Computed values

1. cubic CaZrO$_{3}$ in #221: revTPSS heat of formation -3.16 eV/atom; vs experimental value: CaZrO3 (Pnma): formation enthalpy -1776 kJ/mol (powder, 298.15 K, hydrofluoric acid solution calorimetry)